DFT results

Hg₂Zn₂(SO₄)₃ (space group R3̄c) was studied in r2SCAN+rVV10, where its V/N equals 13.6 Å³ per atom.

Within r2SCAN, KIr₂As₂ (space group I4/mmm) is found to have an electron-phonon resistivity at 300 K of 29.9 uOhm cm.

Within rev-vdW-DF2, GeCl₄ (space group P4̄3m) is found to have a V/N of 29.7 Å³ per atom. In the lab, GeCl4 (P21/c) shows a volume of 29.76 Å³/atom (193 K, diffraction).

NaCuS (space group Pnma) was studied in r2SCAN+rVV10 with independent particles and HSE06's gap, where its independent-particle electronic dielectric constant equals 4.51, its difference in optical absorption threshold between polarizations equals 1.24 eV, its photovoltaic efficiency limit for an absorber thickness of 500 nm equals 6.4 % and its α at λ = 589 nm equals 0.00 per μm.

HgAlS₂ (space group P2₁/c) was studied in r2SCAN+rVV10, where its formation enthalpy equals -0.84 eV/atom.

Within r2SCAN+rVV10, NaPo (space group P4/mmm) is found to have a net magnetization of 0.00 μ_B/atom.

KYO₂ (space group R3̄m) was studied in r2SCAN+rVV10, where its net magnetization equals 0.00 μ_B/atom.

Ba2GaTaO6 (space group Fm-3m) was studied in HSE06, where its formation enthalpy equals -2.83 eV/atom.

Zr5Pb3Sb (space group P63/mcm) was studied in PBEsol, where its formation enthalpy equals -0.47 eV/atom.

Within r2SCAN, MgAu₂ (space group I4/mmm) is found to have a minimum plasma energy over polarizations of 7.78 eV, a solar-weighted absorptance of a planar surface of 21 %, a plasmonic FOM (−Re ε/Im ε) at 633 nm of 2.25, a reflectance R at λ = 633 nm of 85 % and a daylight transmittance at a film thickness of 10 nm of 42 %.

WSi₂P₄ (space group R3m) was studied in an independent-particle absorption spectrum (r2SCAN+rVV10, shifted to HSE06's gap), where its Δn(589 nm) equals 0.134, its refractive index at 589 nm equals 3.71 and its calculated offset of the absorption edge above Eg equals 0.00 eV.

Within r2SCAN with spin-orbit coupling, La2RhAs (space group R-3m) is found to have a signed inversion gap at the r2SCAN level (positive if normal, negative if inverted) of 0.18 eV.

CsAu(IO₃)₄ (space group P1) (wavelength: 1064) was studied in at 1064 nm, r2SCAN carried to HSE06's gap by Miller's rule, where its highest phase-matchable effective SHG coefficient at 1064 nm equals 5.67 pm/V, its squared phase-matched non-linear coefficient over refractive index cubed at 1064 nm equals 4.53 pm²/V², its powder d_eff (λ = 1064 nm) equals 8.69 pm/V and its largest second-harmonic d coefficient for all-parallel polarisations at a fundamental wavelength of 1064 nm equals 15.52 pm/V.

Within PBEsol, BaPb (space group Cmcm) is found to have an ω_log of 6.6 meV and a λ⟨ω²⟩ of 14 meV².

ScTh₂Te₄ (space group C2/m) was studied in r2SCAN+rVV10, where its width of the energy window where the principal components of Re ε differ in sign equals 0.00 eV, its chroma C* equals 5, its color coordinate L* equals 60, its CIELAB a* equals -1, its b* component in CIE L*a*b* color space equals -5 and its minimum plasma energy over polarizations equals 1.57 eV.

Within r2SCAN+rVV10, B2O3 (space group C2) is found to have a density of 1.94 g/cm^3, an energy above the lowest-energy combination of other phases of 38 meV per atom and a cohesive energy of 6.77 eV/atom. In experiments on B2O3 (amorphous), the density is 1850 kg/m³. In experiments on B2O3 (phase not stated), the cohesive energy is 3145.7 kJ/mol, or 6.5206 eV per atom (298.15 K, enthalpy of atomisation at 298 K).